Simulation summary

Q: What does MACE-MPA-0 (machine-learned potential) give for ordered Ge0.5Si0.5O2 (P21)?
A: The formation enthalpy is -2.37 eV/atom.

Q: What does DFT-r2SCAN give for cadmium metasilicate (Cm)?
A: The formation enthalpy is -2.02 eV/atom.
Experimentally, CdSiO3 (phase not stated) has a formation enthalpy of -2.465 eV/atom (298 K).

Q: What does PBE+U give for AgLa4NiO8 (Cmmm)?
A: The calculated lowest unoccupied minus highest occupied band energy on the Brillouin-zone sampling grid (can exceed the band gap, 0 if smaller than 0.1 eV) is 0.00 eV.

Task: estimate the rVV10 result for Se4Te4V3W (P3m1).
Answer: magnetic moment 0.23 μB per atom

Task: estimate the HSE06@PBE result for NbO5Sb (Cc) (-1.6% equibiaxial strain in (001)).
Answer: calculated smallest direct gap 3.909 eV

Q: What does PET-OMat-S (machine-learned potential) give for Fe3Co10Pt (P3m1)?
A: The average volume per atom is 11.5 A^3/atom.

Q: What does DFT (LDA) give for AlIn2N6Sc3 (C2/m)?
A: The directional harmonic mean hole mass ⟨1/m_h*⟩⁻¹ is 0.319 m₀.

Task: estimate the PBE+D3 result for In3P2As (P3m1) (remark: without LO-TO splitting).
Answer: highest phonon wavenumber at q = 0 (without LO–TO splitting) 319 cm-1

Q: What does DFT-PBE give for Nd6Ni2Si3 (Pm)?
A: The average volume per atom is 24.5 A^3/atom.

Q: What does revTPSS give for gamma-phosphorus(V) nitride (pressurized to 4 GPa)?
A: The calculated electronic band gap is 2.83 eV.
As measured, P3N5 (amorphous) has an optical gap of 5.1 eV (film, approximate value).

Task: estimate the HSEsol result for CuAu-I ordered In0.5Ga0.5As.
Answer: calculated electronic band gap 0.61 eV
Experimentally, In0.5Ga0.5As (alloy, F-43m) has a band gap of 0.81 eV.

Q: What does DFT-PBEsol give for CsPbI3 (Pm-3m)?
A: The formation enthalpy is -1.17 eV/atom.
Measurements on CsPbI3 (Pnma) find a formation enthalpy of -1.117 eV/atom (solution calorimetry in DMSO).

Task: estimate the HSEsol result for a sheet of CrMoO6 (remark: doubtful: the run may have ended in a false, metastable or unconverged electronic or spin state).
Answer: calculated smallest direct gap 2.545 eV

Q: What does DFT-r2SCAN give for Al5As6Ga (Cm)?
A: The average nearest-neighbor distance at the 4-coordinate As site is 2.458 angstrom.

Q: What does DFT-PBE give for BaPbSn2O6 (P4/mmm) (+0.8% biaxial strain in the (001) plane)?
A: The average volume per atom is 14.5 A^3/atom.

Task: estimate the HSE06@PBE result for ordered Ga0.25Al0.75P0.75As0.25 (Cm).
Answer: calculated smallest direct gap 2.436 eV